Computed values

| formula | space group | case | measured | method | average volume per atom [Å3/atom] |
|---|---|---|---|---|---|
| CoRuAl | F-43m | - | - | SevenNet-0 (machine-learned potential) | 16.1 |
| ErS | F-43m | - | ErS (Fm-3m): volume = 20.15 Å³/atom (diffraction) | PET-OMat-S (machine-learned potential) | 27.8 |
| TiTa | P-3m1 | - | - | GGA-PBEsol | 17.4 |
| Ba2InSbSe5 | Cmc21 | +3% biaxial strain in the (001) plane | unstrained Ba2InSbSe5 (Cmc21): volume = 29.56 Å³/atom (153 K, diffraction) | CHGNet 0.3.0 (machine-learned potential) | 31.9 |